Simulation summary

WC gives GaIn2N3 [Cc] (remark: doubtful: it includes the strain energy of another functional's geometry) an E_form of -0.14 eV per atom.
DD-RSH-CAM predicts that wurtzite-stannite copper zinc silicon selenide has a calculated maximum gap around the Fermi energy of 2.143 eV and a calculated E_gap (HOMO-LUMO) of 2.143 eV. In experiments on it, the band gap is 2.35 eV (roughly, a direct gap, at room temperature, by electrolyte electroreflectance, on a single crystal).
r²SCAN predicts that a (110) surface slab of calcium metastannate (roughly 12 angstroms thick, using the ordered phase's crystallographic axes, outermost calcium atoms replaced by lead) has a calculated E_gap of 2.57 eV.
PET-MAD-S 1.6 (machine-learned potential) predicts that the (100) surface of AlBaCuSi2 [I-4m2] (8.7 Å thick film) has a surface energy γ of 0.91 J m-2.
LDA predicts that Mg substituting for Ca (site 2 of 2) in two-layer pseudowollastonite (CaSiO3) [C2/c] (1 in 6) has a calculated maximum gap around the Fermi energy of 4.526 eV and a calculated E_gap (HOMO-LUMO) of 4.526 eV.
r2SCAN+rVV10 gives a tin-for-indium substitution (site 1 of 6) in AlIn3N4 [P3m1] (1 out of 18) a substitution energy of 0.45 eV.
r2SCAN+D3(BJ)-ATM predicts that the (10-10) surface of Cu5In [P-62m] (4.0 Å thick film) has an average DOS within approximately ±0.2 eV of the Fermi level of 0.354 states/eV per atom.
HSE06 gives the (001) surface of LiPoO2Br [P21/m] (21.5 Å film) an ionization potential of 6.52 eV.
HSE06 predicts that InLaSe2TeZn [Pm] has a cell volume per atom of 32.8 A^3/atom.
r²SCAN gives the (100) surface of Al5PSb4 [I-4] (14.2 Å film) an electron affinity of 4.43 eV.
HISS+SOC gives the (11-20) surface of LiLuSTe [P3m1] (6.1 Å film) (remark: doubtful: it includes the strain energy of another functional's geometry) a surface energy γ of 0.68 J m-2.
GW (G0W0 from r2SCAN) predicts that 4H-cadmium dibromide has a calculated E_gap of 4.75 eV. When CdBr2 (R-3m) is measured, the band gap is 4.47 eV.